HSE06 on r2SCAN geometries gives interstitial Ni at the core of the pure screw threading dislocation with b = [0001] in hexagonal gallium nitride (space group P6_3mc, no. 186) (Burgers vector [0001], line along [0001], lowest core structure found, one defect per 10.4 Å of line) (remark: not checked against measurements) a most stable charge state at the dislocation core with the Fermi level at mid-gap of 1 e, a ground-state charge of the defect in bulk material away from the dislocation, E_F at the middle of the band gap of 1 e, a charge transition level ε(+1/0) at the dislocation core, relative to the bulk VBM of 1.71 eV, a charge transition level ε(0/-1) at the dislocation core, relative to the bulk VBM of 2.53 eV, a charge transition level ε(+2/+1) in the bulk, relative to the VBM of 1.30 eV and a charge transition level ε(+1/0) in the bulk, relative to the VBM of 2.35 eV.
ωB97X-D3(BJ) predicts that gaseous SnMeF⁻ (doublet, anion of: fluoro(methyl)tin) has an energy of zero-point vibrations of 0.974 eV, an ω_min (harmonic) of 91 1/cm and a maximum harmonic wavenumber ν̃_max of 3110 1/cm.
DD-RSH-CAM predicts that a C substitutional on Al in CuAu-ordered Ga0.5Al0.5As (space group P-4m2, no. 115) (an ordered alloy) (remark: this method missed its lab check) has a highest stable charge state of 1 e and a q_min (lowest stable charge state) of -1 e.
DD-PBE0 gives the Cl_O defect in a-In-Ga-O (In/Ga = 1/1) (mean over sites) (remark: a learned potential made the glass; not checked against measurements) an energy change on filling the oxygen vacancy from ½Cl2 (charge +2 before and +1 after, Fermi level at the conduction band edge, negative if favourable) of -2.27 eV.
ωB97X-D3(BJ) gives gaseous Rh(OH)3⁺ (doublet, cation of: trihydroxorhodium) a Rh partial atomic charge (Hirshfeld) of 0.95 e, a lowest Hirshfeld charge on a single hydroxo ligand of 0.01 e, a most positive Hirshfeld (stockholder) charge on a coordinated OH group of 0.02 e, a net Hirshfeld spin population at the Rh site of 0.85, a lowest Hirshfeld spin on a single OH ligand of 0.04 and a maximum Hirshfeld spin population on a single hydroxo ligand of 0.07.
r²SCAN gives Zr on In's site in ZnInGaO4 (space group R3m) (ordered model, charge +1) a Zr–O interatomic distance (3 closest O neighbours) of 2.11 Å, a force constant k of the Zr–O stretch (3 nearest O atoms) of 5.9 eV/Å², a 4th to 6th shortest Zr–O interatomic distance of 2.18 Å, a radial spring constant between zirconium and the 4th to 6th closest oxygen atoms of 2.6 eV/Å², a distance between Zr and its 7th closest O neighbour of 2.60 Å and a Zr–O stretching force constant for the 7th nearest O atom of -2.2 eV/Å².
HSE06 gives O-deficient site (V_O) with added S close to the a-Al2O3/a-In3GaZn2O8 interface (0.4 Å into the amorphous In3GaZn2O8 from interface 1) (remark: one site in one model; not checked against measurements) an E_bind of S (isolated-atom reference, positive = stable against loss of the atom), same charge +1 with and without the atom of 3.23 eV and an E_bind of S (isolated-atom reference, positive = stable against loss of the atom), same charge 0 with and without the atom of 4.08 eV.
optB88-vdW//rev-vdW-DF2 predicts that atomic bromine adsorbed as a layer on Si-terminated NbSi2(10-12) (1.53 nm² cell) (remark: not checked against measurements) has a mean reaction energy per adsorbate for forming the adlayer from Br2(g), at 0.7 nm⁻² of -2.00 eV, a mean reaction energy per adsorbate for forming the adlayer from Br2(g), at 2.6 nm⁻² of -2.02 eV, a mean reaction energy per adsorbate for forming the adlayer from Br2(g), at 3.9 nm⁻² of -1.99 eV and a mean reaction energy per adsorbate for forming the adlayer from Br2(g), at 5.2 nm⁻² of -1.96 eV.
PBEsol on rescaled r2SCAN geometries gives a free-standing 0.61 nm thick (111) film of CoSi2 (space group Fm-3m) (6 atomic layers, both faces Si-terminated and cut 0.77 Å above the next Co layer, with 8.2 Cl atoms/nm² adsorbed in an ordered layer on the top face, 300 K, current along [1-21]) (remark: not checked against measurements) a conductance per unit width in the ballistic limit (Fermi energy shifted by -0.2 eV) of 5.43 G₀/nm, a conductance per unit width in the ballistic limit (Fermi energy shifted by -0.1 eV) of 4.87 G₀/nm, a conductance per unit width in the ballistic limit (Fermi energy shifted by +0.1 eV) of 3.64 G₀/nm and a conductance per unit width in the ballistic limit (Fermi energy shifted by +0.2 eV) of 3.46 G₀/nm.
HSE06 predicts that tetragonal (P42/nmc) ZrO2 with S on 3.12% of the anion sites (stress-free, Zr32O62S2 cell) (remark: not checked against measurements; the tetragonal cell is distorted, and is tetragonal only on average) has a tr(ε_∞)/3 of 4.82.
HSE06 gives N vacancy close to the GaN(0001)/Al2O3 interface (1.5 Å into the GaN from interface 1, the Ga face, (0001), of GaN against Al2O3, at a site bonded to 4 Ga) (remark: one site in one model; the defect moves or rebonds away from this site; includes a wider rearrangement of the stack; not converged with the cell's size; this method missed its lab check; includes rebonding) a mass-weighted displacement ΔQ between charge states +3 and +1 of 13.3 amu^½ Å.
r2SCAN ΔSCF on r2SCAN+rVV10 geometries predicts that a surface Ir atom (bonded to 9 Ir, and to W of the adsorbate; 0.3 Å above the adsorbate-free surface's top heavy atom) beside the adsorbed product of the step WF5* → WF4* + F* (earlier: WF6 dissociates at its bond to F) on bare Ir(111) (coverage 0.98 per nm²) (remark: its lab check passed, but had no case like this; the product may have lower forms) has an Ir 4f7/2 core-electron binding energy (CEBE) from E_F on a scale anchored to one measured line of 60.97 eV, an Ir 4f7/2 BE shift from the substrate signal of 0.16 eV, an initial-state component of the Ir 4f7/2 binding energy shift with respect to the substrate line of -0.21 eV and a final-state contribution to the Ir 4f7/2 core-level shift relative to the substrate peak of 0.37 eV.
PBEsol predicts that Re solute atom in the [001]-tilt Σ5 (210) symmetric grain boundary of bcc Mo (one solute atom per 0.89 nm²) (remark: the same calculation in r2SCAN missed its lab check) has a minimum segregation energy over all sites, relative to a substitutional site in bulk Mo (negative if bound) of -0.30 eV.
LAK on r2SCAN geometries gives a Zn atom (bonded to 4 O; to 5 O without the defect; 2.54 Å from the defect) at interstitial H (charge -1; as a hydroxyl; nearest metals Zn at 2.5 Å, Ga at 2.6 Å, In at 2.8 Å, In at 2.9 Å and In at 3.0 Å) in amorphous mixed oxide of indium, gallium and zinc in the atomic proportions 2:3:1 (remark: such values missed their lab check; a learned potential made the glass; metals trap two of the electrons, and in HSE06 such forms are almost never as stable as charge +1; includes a lasting rearrangement of the glass; the sign means little, as η is near 1) a nuclear quadrupole coupling constant C_Q of ⁶⁷Zn of 22.5 MHz.
harmonic transition-state theory on rev-vdW-DF2 predicts that MoO2(NH)Cl2* → MoO2(HCl)NCl* on the Mo/N-terminated β-Mo2N(001) surface (remark: this method missed its lab check on barriers; no saddle was found on the path) has a 200 °C forward rate constant, log10(k/s⁻¹) of 0.7, a 300 °C forward rate constant, log10(k/s⁻¹) of 3.0 and a 400 °C forward rate constant, log10(k/s⁻¹) of 4.7.
one-shot HSE06 on r2SCAN+rVV10 orbitals and geometries predicts that a substrate-free ZrO2 film with a thickness of 8 cation layers, cut parallel to the (011) plane of the polar Pca21 crystal (polar axis c, with 1 × (F⁻ added on the positive face and O replaced by F on the negative face) per 38 Å² cell) (remark: this method missed its lab check; the k-mesh can miss a band edge) has an ionisation potential from the bulk valence band maximum at the positively polarised face of 9.24 eV and a bulk-referenced IP on the negative side of the polarization of 7.28 eV.
PBEsol gives Cu (space group Fm-3m) a V/N of 11.3 Å3/atom. When it is measured, the volume is 11.81 Å³/atom (diffraction).
HSE06 on r2SCAN+rVV10 geometries gives In-substituted Al0.67Sc0.33N in the layered hexagonal phase, kept flat, with In at 16.7% cation-site occupancy (stress-free, one quasi-random Al24Sc16In8N48 cell) (remark: this method missed its lab check) a calculated band gap E_g (counting any defect levels) of 3.00 eV.
PBE0-D3(BJ) gives the gas-phase reaction InH2F → InHF + H an In-H bond length to the leaving ligand in the reactant of 1.704 Å, a sum of Wiberg-Mayer bond orders to the leaving ligand of 0.92, a compliance-based force constant of the bond that breaks of 204 N/m, a Σq_Bader over the atoms of the leaving ligand, reactant state of -0.31 e and a non-ZPE-corrected dissociation energy to fragments in their unrelaxed geometries of 294 kJ/mol.
ωB97M-V//PBE0-D3(BJ) predicts that the gas-phase reaction AsMe3 + HF → AsMe2F + CH4 (remark: not checked against measurements; the barrier from the reactants' complex may be much higher) has an enthalpy of activation at 298 K (one step, relative to separated reactants) of 193.6 kJ/mol, a one-step Gibbs free energy barrier at 298 K and 1 bar relative to the separated reactants of 232 kJ/mol, a one-step Gibbs free energy barrier at 500 K and 1 bar relative to the separated reactants of 260 kJ/mol and a one-step Gibbs free energy barrier at 700 K and 1 bar relative to the separated reactants of 287 kJ/mol.
B2GP-PLYP-D3(BJ)//ωB97X-D3(BJ) gives the gas-phase ion-pair formation e⁻ + IrI(CO) → IrI⁻ + CO⁺ + e⁻ (remark: not checked against measurements; a ground state's spin is unsure) a thermodynamic energy threshold E_thr at 0 K of 14.62 eV.
DD-PBE0 on HSE06 geometries predicts that a complex of a P substitutional on Si and F at an interstitial site in quartz (silica) (space group P3_221, no. 154) (charge +1, spin 1/2, about C1 symmetry, nucleus: F with 1 Si at 1.64 Å, part of the defect, 3.49 Å from the atom with the most spin) (remark: HSE06, which gave the structure, may spread the hole too far) has an isotropic part of the fluorine-19 hyperfine coupling of -3.26 MHz, an anisotropic ¹⁹F hyperfine constant b (A∥ = a + 2b) of 5.27 MHz and a net unpaired spin inside the atomic Voronoi polyhedron of 0.002 electrons.
HSE06 + Boltzmann transport with a constant mean free path predicts that CsCl-type LiHg (r2SCAN structure) (remark: not checked against measurements) has a relative resistivity change in a transverse magnetic field (orbital effect, averaged over three axes, B times mean free path of 100 T nm) of 0.40 %, a relative resistivity change in a transverse magnetic field (orbital effect, averaged over three axes, B times mean free path of 1000 T nm) of 18 %, a longitudinal orbital MR (three-axis average, field × mean free path = 100 T nm) of 0.15 % and a longitudinal orbital MR (three-axis average, field × mean free path = 1000 T nm) of 5.9 %.
r2SCAN on r2SCAN+rVV10 geometries predicts that a Cl atom (bonded to Si of the surface; one of 2 alike) of reacted Cl2 (split into 2 × Cl (on Si)) on Si(100)-(2×1), with one H on each dimer atom (coverage 0.85 per nm²) (remark: other products may be lower) has a Bader effective charge of chlorine in the ground state of -0.76 e, a q_Bader(Cl) with the core hole (hole charge included) of -0.02 e and an adsorbate's uptake of Bader electrons in response to core ionisation (overstates the charge transfer) of 0.23.
scalar-relativistic Hartree-Fock predicts that the Co–Cs pair (neutral atoms, isolated) (lowest electronic state found, relative to the separate atoms) (remark: not checked against measurements) has an interaction energy ΔE_int at 2.2 Å of 4.232 eV and an interaction energy ΔE_int at 2.4 Å of 3.240 eV.
PBEsol on r2SCAN+rVV10 geometries gives a freestanding Hf0.5Zr0.5O2 membrane with (110) faces and 6 cation layers, derived from the tetragonal P42/nmc polymorph (indexed on a 3.6 × 3.6 × 5.2 Å cell, Hf and Zr in alternate planes, with 1 × (3 O replaced by 2 N) on each face per 26 Å² cell) (remark: not checked against measurements) a parent-crystal ΔE vs. bulk monoclinic (P21/c) of 106.6 meV per cation.
r2SCAN+rVV10 predicts that the etch step (*Ge)(*Si)Si(OH)2 + H2O(g) → (*Ge)Si(OH)3 + *SiH (H2O breaking the Si-Si back bond; once the site has reacted with 1 H2O) on Si0.5Ge0.5(100)-(2×1):H (one H per dimer atom) (at the Si that starts bonded to O at 1.64, O at 1.65, Si at 2.36 and Ge at 2.41 Å, whose 2.36 Å bond breaks, 1.22 nm² cell) (remark: one random arrangement of the alloy) has a change Δp in the outward component of the cell's electric dipole moment from the starting surface to the activated complex of -0.07 e Å, a transition-state Hirshfeld charge of the reacting oxygen atom of -0.12 e, a transition-state Hirshfeld charge of the reacting hydrogen atom of 0.13 e and a Δμ_⊥ per cell (initial surface → adsorbed products, outward positive) of -0.12 e Å.
r2SCAN-D4/SMD//B3LYP-D4 predicts that Y–O bond cleavage in YCl2(H2O)-OY(OH)2(H2O) (a cluster model of Y2O3) by H2O2 in aqueous solution with the reagent's O–O bond left intact (3 further explicit waters, etchant at 1 mol/L, a path on which the metal first binds the new group) (remark: this method missed its lab check; the change with temperature is unreliable; the metal has fewer neighbors than in many solids, so may react far more easily than its film; the metal may hold too few waters; ωB97M-V's barriers on metals are below measured ones; forms with a further bridge, which can be much lower, were left out) has a log₁₀(k_TST/s⁻¹) per bond (80 °C, [etchant] = 1 M) of 7.2.
HSE06 on r2SCAN geometries gives an In atom (neighbours O at 2.08, 2.09, 2.15 and 2.32 Å; nearest metal Zn at 3.01 Å; 2.03 Å from the defect) with the most spin in its sphere at an O vacancy (charge +1; the missing O was bonded to 4 In; nearest metals In at 2.0 Å, In at 2.4 Å, In at 2.6 Å, In at 2.6 Å and Zn at 3.3 Å) in amorphous mixed oxide of indium, gallium and zinc in the atomic proportions 5:1:3 (remark: not checked against measurements; a learned potential made the glass; it may ionize in a larger cell; this method's Ga and In couplings were 30 to 70% too small in two measured radicals; the isotropic part lacks core polarization) an A_iso(¹¹⁵In) of 3918 MHz, a principal ¹¹⁵In hyperfine coupling constant of least magnitude of 3838 MHz, an A_mid(¹¹⁵In) (hyperfine principal value of intermediate magnitude) of 3838 MHz and a ¹¹⁵In hyperfine coupling tensor principal component (largest in magnitude) of 4079 MHz.
PBE0-D3(BJ)//ωB97X-D3(BJ) gives the gas-phase dissociative ionization e⁻ + triaz → (CH3)2CHNNN⁺ + iPr + 2 e⁻ (parent molecule: the neutral radical of the 1,3-diisopropyltriazenido ligand) (remark: not checked against measurements) a thermodynamic energy threshold E_thr at 0 K of 9.94 eV.
transition-state theory on rev-vdW-DF2//r2SCAN+rVV10 predicts that the reaction aniline → NHPh* + H* (by N-H scission) on bare amorphous HfO2 (1.19 nm² cell, gas at 10 Pa) (remark: this method missed its lab check on sticking probabilities; one patch of a glass that a learned potential made) has an E_a(from adsorbed state, 250 °C) in the Arrhenius rate law of 0.37 eV, a lg(k/s⁻¹) for the reaction starting from the adsorbed state, 250 °C of 9.5, a lg(k_rev/s⁻¹), T = 250 °C of 9.8 and a log10 of the forward turnover frequency in s⁻¹ at 250 °C, neglecting the reverse reaction of 4.4.
r²SCAN gives Re on Ga's site in β-Ga2O3 (space group C2/m) (in its lowest form at each charge) (remark: the supercell may bias an open shell's anisotropy; not checked against measurements) a dΔE_f/dε for (001) in-plane biaxial strain (positive in tension), q = +2, ε_F = 0 at the VBM of -54 meV/% and a strain derivative of the defect formation energy under uniaxial tension along [100], charge state +2, Fermi level at the VBM of 17 meV/%.